1. Zr2TiS3Se3 (P3m1): rSCAN (remark: doubtful: it includes the strain energy of another functional's geometry) ΔE$_f$ -1.57 eV per atom
2. WReS4 (P21/m), at 3 GPa: DFT-LDA volume 16.3 Å³/atom
3. WMoSe$_4$, 2D sheet, +3% in-plane biaxial strain: HSE06@PBE electron affinity 3.62 eV
4. La$_2$YAl$_3$O$_9$ (Cmmm, no. 65), under biaxial strain of +0.8% in the (001) plane: SevenNet-0 (machine-learned potential) energy relative to the unstrained structure 1.476 meV/atom, average in-plane normal stress (+ tensile, − compressive) 2.700 GPa
5. LiPZr$_2$O$_6$ (P4/mmm, no. 123): GGA-PBE (remark: without LO-TO splitting) top zone-centre optical mode 793 cm⁻¹
6. BaIn$_4$Si$_3$ (P4/mmm, no. 123): GGA-PBE electronic density of states near the Fermi level (within about 0.2 eV) 0.468 states/eV per atom
7. cesium bismuth bromide (P$\bar{3}$m1, no. 164), +4.5% [1$\bar{1}$00] uniaxial strain: GGA-PBEsol conduction-band effective mass 0.38 m_e
8. HZO (Pc, no. 7): GW (G0W0 from PBE) calculated min. direct gap 5.729 eV
9. Sm$_4$NiCo$_2$O$_{10}$ (I4/mmm, no. 139): PBE+U lattice constant a 3.784 angstrom, c-axis length 27.25 angstrom
10. CaCu$_5$ (F$\bar{4}$3m, no. 216): PET-MAD-S 1.6 (machine-learned potential) ΔE$_f$ -0.04 eV per atom
11. Co$_3$Sn$_2$S$_2$ (R$\bar{3}$m, no. 166), under biaxial strain of +3% in the (10$\bar{1}$0) plane: GGA-PBE volume 16.3 Å³/atom [lab value: unstrained Co3Sn2S2 (R-3m): volume = 15.54 Å³/atom (diffraction)]
12. Ag$_3$Cu$_3$Sn$_2$ (Pm, no. 6): PET-OMAD-S (machine-learned potential) (remark: without LO-TO splitting) top zone-centre optical mode 191 cm⁻¹
13. FeCuBC (Amm2, no. 38): DFT-LDA (remark: not the ground state; doubtful) ΔE$_f$ 0.28 eV per atom
14. trigonal Tl₂AgInCl₆ (P3̄m1): MACE-MPA-0 (machine-learned potential) volume 31.3 Å³/atom
15. Pb$_2$FeNbO$_6$ (Pmm2, no. 25), ferromagnetic (100) sheets with alternating magnetization: GGA-PBEsol calculated bandgap energy 0.48 eV [lab value: PbFe0.5Nb0.5O3 (perovskite, Cm): band gap = 2.67 eV (ceramic)]
16. cubic KTO, under biaxial strain of +0.8% in the (001) plane: GGA-PBEsol ρ$_{calc}$ 6.914 g cm⁻³, ⟨d$_{NN}$⟩ 2.166 angstrom, minimum first-shell distance around O 1.990 angstrom, largest O–ligand distance in the first coordination shell 2.011 angstrom, relative change in the (001) interplanar spacing -0.269 % [lab value: unstrained KTaO3 (cubic perovskite, Pm-3m): density = 7.022 g/cm³ (calculated from crystal structure)]